Q: What does hybrid DFT (HSE06) give for Ag2Al2SeS3 (C2)?
A: The theoretical energy gap is 2.9 eV.

Task: estimate the DFT (r2SCAN) result for Sn3MgO4 (Amm2) (remark: doubtful: it includes the strain energy of another functional's geometry).
Answer: formation enthalpy -1.6 eV per atom

Q: What does PET-OMat-S (machine-learned potential) give for ZrPt8 (I4/mmm)?
A: The formation enthalpy is -0.5 eV per atom.

Q: What does r2SCAN+D3(BJ) give for C10H4Cl2N2S (P-1) (at 3 GPa) (remark: doubtful)?
A: The average electron effective mass is 1.64 m_e.

Task: estimate the DD-RSH-CAM result for C4H12Br4FeN (F-43m).
Answer: max. atomic spin moment m_s 4.315 μB

As measured, CO2 (Pa-3) at ambient pressure has a volume of 14.82 Å³/atom (150 K, diffraction).
Task: estimate the BEEF-vdW result for carbon dioxide-III (Cmce) (at 4 GPa).
Answer: volume 13 Å³ per atom

Q: What does CHGNet 0.3.0 (machine-learned potential) give for NaLuCo4O8 (F-43m)?
A: The volume is 11 Å³ per atom.

Q: What does DFT (r2SCAN) give for TiMo2Al2 (P4/mbm) (-3.6% biaxial strain in the (110) plane)?
A: The D(E) averaged from about 0.2 eV below to about 0.2 eV above E_F is 0.331 states/eV per atom, the total energy per atom referenced to zero strain is 50.77 meV per atom and the mean in-plane stress σ_∥ (positive = tensile) is -15.42 GPa.

Task: estimate the r2SCAN+rVV10 result for CaIrNi (Imma).
Answer: D(E) averaged from about 0.2 eV below to about 0.2 eV above E_F 0.659 states/eV per atom

Q: What does DFT (r2SCAN) give for MgCrMn2B4 (Pmmm)?
A: The D(E) averaged from about 0.2 eV below to about 0.2 eV above E_F is 0.337 states/eV per atom.

Q: What does G0W0+BSE give for VS2H (R3m)?
A: The binding energy of the first direct exciton is 0.138 eV, the lowest optically allowed excitonic transition energy is 2.930 eV and the n at 589 nm including e–h interaction is 3.972.

Task: estimate the HSE06+D3(BJ) result for C6H8N2O2 (P21/c) (at 4 GPa) (remark: without LO-TO splitting).
Answer: maximum zone-center phonon frequency (no LO-TO splitting) 3238 cm-1

Q: What does DFT (PBEsol) give for SnGeSi2O8 (Pm)?
A: The average electron effective mass is 0.33 m_e.

Task: estimate the rev-vdW-DF2 result for niobium pentafluoride (P4/n) (at 6 GPa).
Answer: average electron effective mass 2.38 m_e

Q: What does DFT (PBEsol) give for KLiSn4I10 (I422)?
A: The hole effective mass (harmonic mean over directions) is 1.061 m_e.

Q: What does MS-B86bl give for CrBi4Te7 (C2/m) (+1.6% biaxial strain in the (010) plane)?
A: The net magnetic moment μ is 0.3 μB per atom.

Q: What does MACE-MPA-0 (machine-learned potential) give for Zr2Sn (P63/mmc) (remark: without LO-TO splitting)?
A: The maximum zone-center phonon frequency (no LO-TO splitting) is 207 cm-1.

Q: What does DFT (PBEsol) give for CsTlCu2I4 (I222)?
A: The hole effective mass (harmonic mean over directions) is 5.683 m_e.

Q: What does DFT (PBEsol) give for FeNi6Ge (P4/mmm) (+1.6% uniaxial strain along [001])?
A: The avg. transverse strain ε_T is -0.566 %.

Task: estimate the WC result for cubic silver phosphate (remark: doubtful: the gap is so narrow that the bands may be crossed or inverted).
Answer: theoretical direct band gap 0.233 eV

Task: estimate the DFT (PBEsol) result for RbK2P (P4/mmm) (P4/mmm order with 67% unlike pairs).
Answer: volume 35 Å³ per atom

Q: What does hybrid DFT (HSE06) give for VNi2Al (P4/mmm) (+2% biaxial strain in the (001) plane) (remark: without LO-TO splitting)?
A: The maximum zone-center phonon frequency (no LO-TO splitting) is 331 cm-1.

Task: estimate the DFT (PBEsol) result for Cr2Cu5Ni (I4/mmm) (on the lattice of Cr2Co5Ni).
Answer: net magnetic moment μ 1.0 μB per atom

Q: What does DFT (r2SCAN) give for NiRu3Co2 (Amm2) (+1.5% biaxial strain in the (100) plane)?
A: The longest Ru bond length in the first coordination shell is 2.727 Å and the (100) out-of-plane strain is -1.040 %.